- indium bismuth telluride (InBiTe) in Pnma, Sb substitutional on Te (Sb_Te), on 1 of 8 sublattice sites: HSE (remark: doubtful) calculated widest band gap in the vicinity of the Fermi level 0.663 eV, total spin magnetic moment of the cell 0.000 Bohr magnetons, maximum site-projected spin moment 0.000 Bohr magnetons
- rubidium potassium lanthanum iodide (RbK2LaI6) in R3, neutral vacancy on the I sublattice (V_I) (site 2 of 2), 30-atom supercell: HSE calculated widest band gap in the vicinity of the Fermi level 3.474 eV, calculated highest occupied to lowest unoccupied eigenvalue gap 0.894 eV, total spin magnetic moment of the cell 1 Bohr magnetons, maximum site-projected spin moment 0.213 Bohr magnetons
- ScAlN2 in C2/m, C substituting for N (site 1 of 4), 1 in 16: TPSS calculated widest band gap in the vicinity of the Fermi level 0.655 eV, calculated highest occupied to lowest unoccupied eigenvalue gap 0.000 eV
- Li2PbGeCl6 in R3, Zn substitutional on Li (Zn_Li) (site 1 of 2), on 1 of 6 sublattice sites: DD-r2SCANH calculated widest band gap in the vicinity of the Fermi level 3.025 eV, calculated highest occupied to lowest unoccupied eigenvalue gap 2.347 eV, total spin magnetic moment of the cell 1 Bohr magnetons, maximum site-projected spin moment 0.406 Bohr magnetons
- Cd2Zn2Se3Te in R3m, Cu substituting for Cd (site 1 of 2), 1 in 8: r²SCAN (remark: doubtful: the moment doesn't fit the electron count, so bands are partly filled on this k-mesh) calculated widest band gap in the vicinity of the Fermi level 0.887 eV, calculated highest occupied to lowest unoccupied eigenvalue gap 0.000 eV
- Rb2ThPbS4 in P2/m, Br substituting for S (next to 1 Pb, 3 Rb and 2 Th), 25% Br: HSE (remark: doubtful: the cells may differ in a second way, such as a distortion that only some of them made, so their differences needn't come from the stated change) calculated widest band gap in the vicinity of the Fermi level 1.789 eV, calculated highest occupied to lowest unoccupied eigenvalue gap 0.000 eV
- Rb3PtH5 in P4/mbm, neutral Rb interstitial, 36-atom cell: HSE calculated widest band gap in the vicinity of the Fermi level 3.410 eV, calculated highest occupied to lowest unoccupied eigenvalue gap 0.000 eV
- delafossite CuGaO2 in R-3m, P substituting for Ga, 25% P: TASK calculated widest band gap in the vicinity of the Fermi level 1.833 eV, calculated highest occupied to lowest unoccupied eigenvalue gap 1.833 eV; vs lab value: undoped CuGaO2 (R-3m): band gap = 2.55 eV (powder, optical absorption)
- GeS2 in P42/nmc, vanadium substitutional on Ge, on 1 of 8 sublattice sites: GW (G0W0 from r2SCAN) calculated widest band gap in the vicinity of the Fermi level 1.407 eV, calculated highest occupied to lowest unoccupied eigenvalue gap 1.407 eV; vs lab value: undoped GeS2 (amorphous): optical gap = 3.15 eV
- CrSbSe in P213, neutral Se-on-Cr antisite, 24-atom cell: HSE calculated widest band gap in the vicinity of the Fermi level 0.588 eV, calculated highest occupied to lowest unoccupied eigenvalue gap 0.000 eV, total spin magnetic moment of the cell 22 Bohr magnetons, maximum site-projected spin moment 3.452 Bohr magnetons
- hexagonal Mg3BN3, vanadium substitutional on Mg (3-fold site), on 1 of 24 sublattice sites: PBE0 (remark: doubtful) calculated widest band gap in the vicinity of the Fermi level 1.680 eV
- VSe2H, neutral vacancy on the Se sublattice (v_Se) in a sheet, 48-atom supercell: GGA-PBEsol calculated widest band gap in the vicinity of the Fermi level 0.920 eV, calculated highest occupied to lowest unoccupied eigenvalue gap 0.920 eV
- Ga5Al3Te3Se5 in P3m1: DD-r2SCANH calculated widest band gap in the vicinity of the Fermi level 1.500 eV, calculated highest occupied to lowest unoccupied eigenvalue gap 1.500 eV
- Be2SeTe in I-42d, S substitutional on Se (S_Se), on 1 of 16 sublattice sites: HSE calculated widest band gap in the vicinity of the Fermi level 2.913 eV, calculated highest occupied to lowest unoccupied eigenvalue gap 2.913 eV
- Na2AcBiSe4 in P2/m, neutral Na vacancy (site 2 of 2), 32-atom cell: r²SCAN calculated widest band gap in the vicinity of the Fermi level 1.761 eV, calculated highest occupied to lowest unoccupied eigenvalue gap 0.000 eV
- Y2C3N6 in P-1, Ir substitutional on Y (Ir_Y), on 1 of 6 sublattice sites: SG4 calculated widest band gap in the vicinity of the Fermi level 1.346 eV, calculated highest occupied to lowest unoccupied eigenvalue gap 1.346 eV